Computed values

According to HSE06 hybrid DFT, CsBrCl₂ [Pnma] has a calculated E_gap of 3.90 eV. At the HSE06+D3 level, Cd(NO₃)Br [Pc] shows a calculated E_gap of 4.48 eV. At the r2SCAN meta-GGA level, LuAlCO [R3̄m] shows a calculated E_gap of 0.79 eV. According to HSE06 hybrid DFT, SnS₂ [P3̄1c] has a calculated E_gap of 2.31 eV. Experimentally, SnS2 (P-3m1) has a band gap of 2.2 eV (n-type). According to r2SCAN meta-GGA, NaSbBr3F [P-1] has a calculated E_gap of 3.29 eV. At the r2SCAN+rVV10 level, Cs₂LiCrCl₆ [Fm3̄m] shows a calculated E_gap of 2.44 eV. According to r2SCAN+rVV10, ZnPO3I [P21] has a calculated E_gap of 3.72 eV. According to DD-r2SCANH with spin-orbit coupling, AgC4N3 [Cmcm] has a calculated E_gap of 6.99 eV. According to HSE06 hybrid DFT, ordered Hg₀.₅Zn₀.₅Te₀.₂₅Se₀.₇₅ [C2] has a calculated E_gap of 0.93 eV. At the HSE06 hybrid DFT level, CsMoO2(AsO4) [Fddd] shows a calculated E_gap of 4.18 eV. At the r2SCAN+rVV10 level, Th₂AsPo₅ [Amm2] shows a calculated E_gap of 0.00 eV. According to r2SCAN meta-GGA, YbNiBN [P4/nmm] has a calculated E_gap of 0.00 eV. At the optB86b-vdW level, Ba2AlSi3 [Cm] shows a calculated E_gap of 0.00 eV. At the r2SCAN meta-GGA level, YMg₂ZnN₃ [P6₃/mmc] shows a calculated E_gap of 1.32 eV. According to GW (G0W0@r2SCAN), LiTaOF₄ [Pnma] has a calculated E_gap of 7.24 eV. At the HSE06 hybrid DFT level, BaSrZnN2 [P4/mmm] shows a calculated E_gap of 1.32 eV. At the HSE06 hybrid DFT level, Na₂CuNbS₄ [P4̄2m] shows a calculated E_gap of 3.01 eV. According to DFT (PBE), TcRuSi₂ [Fm3̄m] has a calculated E_gap of 0.00 eV. At the HSE06 hybrid DFT level, LuAsO₄ [I4₁/amd] shows a calculated E_gap of 5.98 eV. According to G0W0 with spin-orbit coupling, RbAuBr₄ [P2₁/c] has a calculated E_gap of 3.24 eV. At the DD-r2SCANH with spin-orbit coupling level, Lu₂CI₂ [R3̄m] shows a calculated E_gap of 1.06 eV. According to HSE06 hybrid DFT, InCl [Cmcm] has a calculated E_gap of 1.68 eV. At the optB86b-vdW level, 2H-WSeS [P6₃mc] shows a calculated E_gap of 0.92 eV. In the lab, WSeS (P3m1) shows an optical gap of 1.89 eV (film, 1 layer, 4 K, reflectance contrast and photoluminescence). At the HSE06 hybrid DFT level, Na₂Li₂TiS₄ [I4̄2m] shows a calculated E_gap of 3.74 eV.